First-principles data

Formula & Symmetry & Case & Method & Result & experiment \\
\hline
tetragonal CoBa$_{2}$Si$_{2}$O$_{7}$ & - & - & DFT (r2SCAN) & computed band gap 2.2 eV & - \\
OsO2 & Pnma & - & DFT (r2SCAN) & density 11.84 g/cm³; cohesive energy 5.53 eV/atom & OsO2 (P42/mnm): cohesive energy 5.47 eV per atom (heats of formation); OsO2 (phase not stated): density 11.4 g/cm³ (tetragonal) \\
Ba2YAlSe5 & P21/m & - & r2SCAN+rVV10 & net magnetic moment 0.0 μB per atom & - \\
Chevrel-phase Mo$_{6}$PbSe$_{8}$ & - & - & DFT (r2SCAN) & formation energy -0.6 eV per atom & - \\
Rb$_{2}$ZrF$_{6}$ (rubidium hexafluorozirconate) & Fm$\bar{3}$m, cubic & - & r2SCAN0 & net magnetic moment 0.0 μB per atom & - \\
NaLi(N3)2 & C2/m & no spin & DFT (r2SCAN) & volume 12 Å³ per atom & - \\
LiYSb & P63/mmc & - & DFT (r2SCAN) & volume 22 Å³ per atom & - \\
La3Au3Sb4 & I-43d & - & DFT (PBE) & net magnetic moment 0.0 μB per atom & - \\
CoBeF$_{5}$ & P4/n, tetragonal & - & DFT (r2SCAN) & largest atomic moment 3.07 μB; magnetisation 0.00 T; lead of parallel spins over the best other order -56 meV per magnetic atom & - \\
Ru$_{2}$CaBa$_{3}$O$_{9}$ & P$\bar{3}$m1, trigonal & - & DFT (r2SCAN) & density 6.32 g/cm³; energy above competing phases -75 meV/atom; cohesive energy 5.47 eV/atom & - \\
CdCa$_{2}$S$_{3}$ & P$\bar{3}$m1, trigonal & - & r2SCAN+rVV10 & computed band gap 3.1 eV & - \\
BiSiSe$_{3}$ & R$\bar{3}$, rhombohedral & - & r2SCAN+rVV10 & net magnetic moment 0.0 μB per atom & - \\
Sn$_{2}$AuCs$_{3}$ & I$\bar{4}$2m, tetragonal & - & hybrid DFT (HSE06) & computed least direct gap 1.26 eV & - \\
MnCa$_{2}$As$_{2}$ & Ibam, orthorhombic & - & the learned potential PET-OMATPES, at its own relaxed structure and not DFT's & volume in a learned potential, at its own relaxed structure 24.66 Å³ per atom; formation energy in a learned potential, at its own relaxed structures -1.134 eV per atom; energy above rivals in a learned potential, at its own relaxed structures -27 meV per atom & - \\
La$_{2}$CN$_{3}$Cl & Cmmm, orthorhombic & - & DFT (PBE) & volume 18 Å³ per atom & volume 18.23 Å³/atom (293 K, diffraction) \\
Ti(PO4)Cl & P4/nmm & - & r2SCAN+rVV10 & volume 14 Å³ per atom & - \\
Nb$_{2}$Co$_{2}$Ba$_{5}$O$_{14}$ & P$\bar{3}$m1, trigonal & - & r2SCAN+U & net magnetic moment 0.0 μB per atom & - \\
Al$_{3}$AsO$_{6}$ & R$\bar{3}$, rhombohedral & - & r2SCAN+rVV10 & volume 10 Å³ per atom & - \\
AcLuO$_{3}$ & R$\bar{3}$c, rhombohedral & - & hybrid DFT (HSE06) & computed least direct gap 5.26 eV; density 9.73 g/cm³; energy above competing phases 35 meV/atom & - \\
TeO2 & Fdd2 & - & DFT (r2SCAN) & density 5.53 g/cm³; energy above competing phases 14 meV/atom; cohesive energy 3.69 eV/atom & TeO2 (P41212): cohesive energy 241.8 kcal/mol; TeO2 (paratellurite, P41212): density 6.019 g/cm³ (single crystal) \\
Pb2Bi4Sb2Te11 & R3m & - & HSE06 with spin-orbit coupling & excess of the least direct gap over the band gap by HSE06 with spin-orbit coupling 0.00 eV; narrowing of HSE06's band gap by spin-orbit coupling 0.70 eV & - \\
PbSrKr$_{2}$F$_{6}$ & Fm$\bar{3}$m, cubic & - & DFT (r2SCAN) & volume 19 Å³ per atom & - \\
As$_{2}$Se$_{2}$S & P2$_{1}$/m, monoclinic & - & diffusion Monte Carlo on cohesion (with LDA's fixed nodes, against r2SCAN+rVV10) & correction by diffusion Monte Carlo to the cohesive energy -0.26 eV per atom & - \\
LiAuF4 & I4/mcm & - & hybrid DFT (HSE06) & computed least direct gap 3.98 eV & - \\